Simulation summary

formula, space group, system, method, result, experiment
lithium strontium calcium oxide Li₂SrCa₂O₄, R3̄m, -, r2SCAN meta-GGA, theoretical density 3.57 g/cm^3; energy above the lowest-energy combination of other phases 36 meV/atom; cohesion energy 4.99 eV/atom, -
RbAuS, P-6m2, -, r²SCAN+rVV10, magnetization M 0.00 μ_B/atom, -
cesium cobalt oxide Cs₃Co₂O₅, C2/m, -, r2SCAN meta-GGA, largest atomic magnetic moment 2.69 μB; saturation magnetic polarisation Js 0.00 T; energy of the lowest non-ferromagnetic order relative to the ferromagnetic state -152 meV per magnetic atom, -
AgMn(PO₄)₂, C2/m, -, r²SCAN+U, theoretical density 4.23 g/cm^3; energy above the lowest-energy combination of other phases 8 meV/atom, -
Gd2NiZn3, Pmc21, -, DFT (PBE), volume per atom 19.4 Å³/atom, -
IrTeBr, P3̄m1, -, HSE06 hybrid DFT, theoretical direct gap Eg^dir 2.16 eV, -
Cs₂NaAuI₄Cl₂, P2₁/c, nonmagnetic calculation, DFT (PBE), volume per atom 46.7 Å³/atom, -
CrMn2C2, Pnma, -, DFT (PBE), volume per atom 8.5 Å³/atom, -
sodium lithium beryllium arsenide Na₂LiBe₃As₃, P3m1, -, HSE06 hybrid DFT, theoretical energy gap 1.76 eV, -
ZrTeSe, P3m1, -, r²SCAN+D4, theoretical smallest direct bandgap minus fundamental bandgap of an isolated layer 0.51 eV; depth of the highest occupied state below the vacuum level in an isolated layer 5.05 eV; vacuum potential step across an isolated monolayer 0.04 eV; theoretical ΔEg (free-standing 1L − bulk) 0.17 eV; net sheet magnetisation of a free-standing layer 0 μB per nm², -
NpCuPO, P4/nmm, -, DFT (PBE), volume per atom 14.6 Å³/atom, "volume = 14.57 Å³/atom (100 K, diffraction)"
Li₃WO₃F₃, Cm, -, r²SCAN+rVV10, magnetization M 0.00 μ_B/atom, -
strontium hafnium oxide SrHf₄O₉, I4̄, -, evGW0 from PBE, minimum vertical QP gap in eigenvalue-only self-consistent GW with fixed W (evGW0) 6.26 eV, -
rubidium tantalum nitride RbTaN₂, R3̄m, -, DFT (PBE), enthalpy of formation -0.68 eV/atom, -
tungsten manganese boride W₂MnB₆, Cmcm, -, DFT (PBE), enthalpy of formation -0.30 eV/atom, -
NbSbO₄, Pna2₁, -, r²SCAN+rVV10, incompressibility 84 GPa, -
Pt₂Te₂Se, R3̄m, -, r²SCAN+rVV10, volume per atom 22.8 Å³/atom, -
Cs₂RhAsH₆, P3̄m1, -, r2SCAN meta-GGA, theoretical density 3.91 g/cm^3; cohesion energy 2.45 eV/atom, -
zirconium iridium phosphide ZrIrP, Pnma, -, DFT (PBE), magnetization M 0.00 μ_B/atom, -
AgBiOCl₂, P2₁/m, -, r²SCAN+rVV10, magnetization M 0.00 μ_B/atom, -
manganese oxide Mn₂O₃, R3̄, -, DFT (PBE), volume per atom 10.1 Å³/atom, Mn2O3 (Ia-3): volume = 10.44 Å³/atom (diffraction)
sodium silver antimonide Na₂AgSb, Cmcm, -, DFT (PBE), magnetization M 0.00 μ_B/atom, -
cesium lutetium zinc chloride Cs₃Lu₂Zn₂Cl₁₃, C2, -, HSE06 hybrid DFT, theoretical energy gap 5.69 eV, -
ordered GeAs₀.₅P₁.₅, Pnma, -, r2SCAN meta-GGA, theoretical density 3.73 g/cm^3; cohesion energy 3.49 eV/atom, -